Simulation summary

At the GGA-PBEsol level, Ti3VN4 (Pm-3m) shows an atomic volume of 9 Å^3/atom.
At the SCAN+rVV10 level, the In_V defect (site 2 of 2) in TaV₂SnS₈ (P2/m) (substitution level 1/4) shows a N(E) within ~0.4 eV of EF of 0.294 states/eV per atom, a spin polarization P close to the Fermi level of 74.03 %, a total magnetization of the cell of 3.991 μ_B and a max. atomic spin moment ms of 1.677 μ_B.
According to r²SCAN, Nb₆MoRu (I4/mmm) has a unit-cell edge length a of 4.567 Å and a c-axis lattice parameter of 13.09 Å.
According to r²SCAN, Y₅Ge₃ (P6₃/mcm) has a unit-cell edge length a of 8.498 Å and a c-axis lattice parameter of 6.441 Å. Measurements on it find a = 8.47, c = 6.35 Å (hexagonal).
According to GGA-PBEsol, the (100) face of ordered Mg₀.₄Cd₀.₆Te (Imm2) (t_film = 6.9 Å) has an E_vac − E_VBM of 5.4 eV.
At the HSE06+D3 level, a freestanding sheet of HfZrSe₃Te (C2/m) (1L) shows an electron affinity χ of 5.0 eV.
According to HSE06, ordered Sc₂In₀.₅Ga₀.₅ (Amm2) has a N(E) within ~0.4 eV of EF of 0.919 states/eV per atom.
According to r²SCAN, the (100) surface of Hf2AlSi2 (Immm) (5.7 Å film) has a N(E) within ~0.2 eV of EF of 0.774 states/eV per atom.
At the AM05 level, the In_Al defect in HfFePtAl (F4̄3m) (substitution level 1/8) (remark: doubtful: it includes the strain energy of another functional's geometry) shows a ΔE_sub of 1.1 eV.
According to B3LYP, the P_As defect in ordered InAs₀.₅Sb₀.₅ (I4̄2d) (substitution level 1/8) (remark: doubtful: the run may have ended in a false, metastable or unconverged electronic or spin state) has a computed largest gap near EF of 0.254 eV and a computed gap between the highest occupied and lowest unoccupied levels of 0.254 eV. As measured, InAs0.5Sb0.5 (alloy, zinc blende, F-43m) has a band gap of 0.11 eV (film, 5 K, magneto-infrared transmission).
At the LDA level, the (110) face of ZrNb₄Mn₅ (P4/mmm) (t_film = 8.6 Å) shows an electron work function of 4.2 eV.
At the r²SCAN level, the v_Si⁰ defect in SrAuSi (P3m1) (pure-element reservoirs, 54-atom supercell) shows a formation energy of 1.0 eV.
According to r²SCAN, the Alᵢ⁰ defect in HfPdNiAl (P3̄m1) (simulation box of 32 atoms) has a largest displacement magnitude among host-lattice atoms of 2.680 Å.
According to PBEsol+D3, a freestanding sheet of B₇N₄P₃ (Cm) (2 layers thick) has a computed minimum vertical band gap of 0.898 eV.
At the rVV10 level, Ge3As2P (C2/m) shows an E_form of 0.0 eV per atom.
According to r²SCAN, Nb3Ni (Pm-3n) has an atomic volume of 16 Å^3/atom.